Simulation summary

| Crystal | Space group | Case | Functional | Remark | Result | lab value |
|---|---|---|---|---|---|---|
| GeS4Sb2 | #119 | - | RPBE | - | min. optical phonon freq. at Γ (imag. as negative) -177.4 cm⁻¹ | - |
| PbSrRu2O6 (lead strontium ruthenium oxide) | #44 | in the BaSrRu2O6 lattice | revPBE | - | DOS near EF (about ±0.2 eV) 0.471 states/eV per atom; spin polarization ratio near the Fermi energy -44.75 %; maximum site-projected spin moment 1.243 Bohr magnetons | - |
| antifluorite magnesium plumbide | - | - | WC | doubtful | DOS near EF (about ±0.2 eV) 0.094 states/eV per atom | - |
| GeSb2Se4 | - | 2D form, -1% in-plane uniaxial strain perpendicular to the shortest lattice vector | r2SCAN meta-GGA | doubtful | ionization potential (IP) 4.9 eV | - |
| intermetallic CoPd | #25 | opposite spins on successive (010) layers | SCAN | - | DOS near EF (about ±0.2 eV) 0.917 states/eV per atom; spin polarization ratio near the Fermi energy 2.41 %; maximum site-projected spin moment 2.194 Bohr magnetons | CoPd (alloy, Fm-3m): ordered moment = 2 μB (for Co, neutron diffuse scattering) |
| Al2NP | #156 | - | PET-OMat-S (machine-learned potential) | - | G_Hill 58.82 GPa; polycrystalline Young's modulus (Hill) 150.4 GPa; C11 182.3 GPa; C12 61.65 GPa; C13 76.60 GPa; C33 239.5 GPa | - |
| ScTaO4 (scandium tantalate) | #65 | biaxially strained by -3.6% in the (001) plane, cell otherwise fixed | DFT (PBE) | - | calculated minimum direct band gap 2.676 eV | - |
| NaLiNb2O6 (sodium lithium niobium oxide) | #146 | biaxially strained by +3.6% in the (0001) plane, cell otherwise fixed | DFT (PBEsol) | doubtful | electron band mass 1.28 m_0 | - |
| GeSSeZn | #187 | - | r2SCAN+rVV10 | - | calculated Eg 0.3 eV | - |
| MnFe3 | Pm-3m | +1.5% biaxial strain in the (001) plane, other dimensions held | MEAM (force field) | - | min. optical phonon freq. at Γ (imag. as negative) 123.0 cm⁻¹ | - |
| MnTe (manganese telluride) | #194 | +0.5% isotropic strain within the (11-20) plane | DFT (PBEsol) | - | εzz (z normal to the (11-20) plane) -0.306 % | - |
| Mn2BiCl (manganese bismuth chloride) | #187 | - | DFT-LDA | - | net spin moment 0.0 μB/atom | - |
| Sn5GeSi10 | P2 | +2% biaxial strain in the (100) plane | DFT (PBEsol) | - | mean atomic volume 25 Å³/atom | - |
| intermetallic SrMg3 | #194 | biaxially strained by +2.25% in the (0001) plane, cell otherwise fixed | r2SCAN meta-GGA | - | average nearest-neighbor distance 3.302 Å; minimum first-shell distance around Mg 3.205 Å; longest Mg–neighbour distance in the first coordination sphere 4.208 Å | - |
| MgPb4Se3Te2 | #8 | - | SevenNet-l3i5 (machine-learned potential) | - | heat of formation -0.6 eV/atom | - |
| TiZrGe (titanium zirconium germanide) | #63 | biaxially strained by +2.4% in the (001) plane, cell otherwise fixed | PET-MAD-S 1.6 (machine-learned potential) | - | energy relative to the unstrained structure 16.69 meV atom⁻¹; ⟨σ∥⟩ (tension positive) 5.805 GPa | - |
| As2GaIn3P2 | #8 | +1% uniaxial deformation along [010] | r2SCAN meta-GGA | - | energy relative to the unstrained structure 0.717 meV atom⁻¹; uniaxial stress (tension positive) 0.916 GPa | - |
| MgCdZn2S4 (magnesium cadmium zinc sulfide) | #6 | - | GLLB-SC | - | electron band mass 0.22 m_0 | - |
| SrBaZr2O6 | Amm2 | - | HSE06 hybrid DFT | - | calculated Eg 4.7 eV | - |
| ordered SnS1.25Se0.75 | #156 | +0.8% isotropic strain within the (0001) plane | HSE06@PBE | - | calculated Eg 1.3 eV | unstrained SnS1.25Se0.75 (alloy, P-3m1): optical gap = 1.71 eV (300 K, piezoreflectance) |
| intermetallic TaW | #65 | -1.2% isotropic strain within the (100) plane | EAM (force field) | - | min. optical phonon freq. at Γ (imag. as negative) 103.2 cm⁻¹ | - |
| CN2Ta2V | #38 | - | PET-OMat-S (machine-learned potential) | - | mean atomic volume 11 Å³/atom | - |
| Y2CoMnO6 (yttrium cobalt manganese oxide) | #187 | - | DFT (PBE) | - | maximum site-projected spin moment 3.552 Bohr magnetons | - |
| Ag5CuGe2 (silver copper germanide) | #6 | in the Ag5CuSn2 lattice | DFT (PBEsol) | doubtful: the k-mesh, or the interpolation on it, may be too coarse | DOS near EF (about ±0.2 eV) 0.282 states/eV per atom | - |